{"formula": "AlAgTe2", "sg": "I-42d", "case": "S at the Te position, sublattice concentration 1/16", "xc": "SevenNet-l3i5 (machine-learned potential)", "ΔE_sub [eV]": -0.6}
{"formula": "CaMg8Al4", "sg": "C2/m", "case": "neutral Ca-on-Mg antisite (14-fold site), 26-atom cell", "xc": "PBEsol", "electronic density of states near the Fermi level (within about 0.4 eV) [states/eV per atom]": 0.425}
{"formula": "1T-SiTe2", "case": "Ti at the Si position, sublattice concentration 1/9", "xc": "OFR2", "remark": "doubtful: it includes the strain energy of another functional's geometry", "ΔE_sub [eV]": -1.9}
{"formula": "AlZn7Ba2", "sg": "P-4m2", "xc": "r2SCAN", "formation energy from the elements [eV/atom]": -0.2}
{"formula": "Rb2ZnTe2", "sg": "Ibam", "case": "As substituting for Te, 1 in 12", "xc": "PBEsol", "calculated width of the largest electronic gap close to EF [eV]": 1.531, "calculated gap between the highest occupied and lowest unoccupied levels [eV]": 0.293}
{"formula": "Pt4HfS4Se6", "sg": "C2/m", "case": "two-dimensional crystal, number of layers: 1", "xc": "optB88-vdW", "electron affinity [eV]": 4.6}
{"formula": "SnGeSb4Te8", "sg": "C2/m", "case": "two-dimensional crystal, 2 monolayers", "xc": "r2SCAN+rVV10", "valence band maximum below the vacuum level [eV]": 4.7}
{"formula": "Y2SrO4", "sg": "Fd-3m", "experiment": "Y2SrO4 (Pnma): volume 14.58 Å³/atom (diffraction)", "xc": "OFR2", "volume [Å^3/atom]": 16}
{"formula": "TlRbS", "sg": "R3m", "case": "neutral H interstitial, 36-atom supercell", "xc": "r2SCAN+D3(BJ)", "total magnetic moment per cell [Bohr magnetons]": 1, "largest single-site spin moment (m_max) [Bohr magnetons]": 0.126}
{"formula": "Pb3SSe2 (11-20) surface", "sg": "P-3m1", "case": "8.5 Å thick", "xc": "optB86b-vdW", "remark": "doubtful: it includes the strain energy of another functional's geometry", "surface energy σ [J m-2]": 0.5}
{"formula": "V5Ti", "sg": "C2/m", "case": "Sc at the Ti position, sublattice concentration 1/4", "xc": "MS-PBEl", "electronic density of states near the Fermi level (within about 0.4 eV) [states/eV per atom]": 1.525}
{"formula": "W3MoC4", "sg": "P-6m2", "xc": "PBEsol", "formation energy from the elements [eV/atom]": -0.2}